Simulation summary

We ran PBE+D3(BJ) on cubic CsO4Cl (F-43m) (remark: without LO-TO splitting) and found that its highest zone-center phonon is 1047 cm-1.
We ran PBEsol on β-copper monoiodide (P6_3mc, no. 186) (remark: without LO-TO splitting) and found that its highest zone-center phonon is 153 cm-1. In the lab, CuI (F-43m) shows a highest zone-centre phonon of 133 cm⁻¹ (single crystal, 80 K, Raman).
We ran PET-MAD-S 1.6 (machine-learned potential) on CsKPtCl3Br3 (R3m) (remark: without LO-TO splitting) and found that its highest zone-center phonon is 311 cm-1.
When TiCl4 (tetrachlorotitanium) (P2/c, no. 13) (using the ZrCl4 cell parameters) is calculated with PBE+D3(BJ) (remark: without LO-TO splitting), the highest zone-center phonon is 437 cm-1.
When CdZnGa4O8 (F-43m, no. 216) (at 20 GPa) is calculated with PBEsol (remark: without LO-TO splitting), the highest zone-center phonon is 836 cm-1.
When Ti2AgAl5 (P2, no. 3) is calculated with EAM (force field) (remark: without LO-TO splitting), the highest zone-center phonon is 289 cm-1.
When PdZn (Pm-3m, no. 221) (using the AuZn cell parameters) is calculated with PBEsol (remark: without LO-TO splitting), the highest zone-center phonon is 151 cm-1.
We ran PET-OMAD-S+D3(BJ) (machine-learned potential) on Cs2PbSnI6 (Pmc2_1, no. 26) (remark: without LO-TO splitting) and found that its highest zone-center phonon is 135 cm-1.
We ran PBE on LuSiGeNbO8 (I-4m2) (at 4 GPa) (remark: without LO-TO splitting) and found that its highest zone-center phonon is 1024 cm-1.
We ran PBEsol on In4Al2P5As (Pmm2, no. 25) (using the Ga4Al2P5As cell parameters) (remark: without LO-TO splitting) and found that its highest zone-center phonon is 512 cm-1.
When fluorite-type cobalt disilicide (Fm-3m, no. 225) (ε_[111] = +2.4%, uniaxial) is calculated with r2SCAN (remark: without LO-TO splitting), the highest zone-center phonon is 346 cm-1.
When an isolated sheet of HfSTe (in-plane εxx = εyy = +0.5%) is calculated with MACE-MPA-0 (machine-learned potential) (remark: without LO-TO splitting), the highest zone-center phonon is 260 cm-1.
When InGaAs2 (P3m1, no. 156) ((0001) biaxial strain, ε = -0.8%) is calculated with MACE-MPA-0 (machine-learned potential) (remark: without LO-TO splitting), the highest zone-center phonon is 240 cm-1.
We ran PET-MAD-S 1.6 (machine-learned potential) on Na2Au2TeSe (P4mm, no. 99) (at 0.5 GPa) (remark: without LO-TO splitting) and found that its highest zone-center phonon is 168 cm-1.
We ran LDA on Sc2AlN3 (I4/mmm) (remark: without LO-TO splitting) and found that its highest zone-center phonon is 725 cm-1.
When Ga8P5Bi2Sb (R3m) is calculated with PET-OMAD-S (machine-learned potential) (remark: without LO-TO splitting), the highest zone-center phonon is 351 cm-1.
When MoVN2 (P4/mmm, no. 123) is calculated with PBEsol (remark: without LO-TO splitting), the highest zone-center phonon is 485 cm-1.
When MoGeSi (I4mm, no. 107) is calculated with PET-OMat-S (machine-learned potential) (remark: without LO-TO splitting), the highest zone-center phonon is 336 cm-1.
We ran PBE on GaAlO3 (R3c, no. 161) (-3% strain along [0001], no Poisson relaxation) (remark: without LO-TO splitting) and found that its highest zone-center phonon is 716 cm-1.
We ran SevenNet-0 (machine-learned potential) on LiMn6In3Sb3 (P-6m2) (remark: without LO-TO splitting) and found that its highest zone-center phonon is 281 cm-1.
When ZrCrN2 (P4/mmm) (on the lattice of ZrTiN2) is calculated with PBEsol (remark: without LO-TO splitting), the highest zone-center phonon is 564 cm-1.
When In2NAs (R3m) is calculated with PBEsol (remark: without LO-TO splitting), the highest zone-center phonon is 468 cm-1.
We ran PBE on rock salt zinc monoxide (Fm-3m, no. 225) ((111) biaxial strain, ε = -1%) (remark: without LO-TO splitting) and found that its highest zone-center phonon is 226 cm-1. Experiment gives ZnO (P63mc) a highest zone-centre phonon of 552 cm⁻¹ (the silent B1 mode, at 10 K, by inelastic neutron scattering, on a single crystal).
We ran MACE-MPA-0 (machine-learned potential) on Ni4Sn3Si (Pm, no. 6) (remark: without LO-TO splitting) and found that its highest zone-center phonon is 316 cm-1.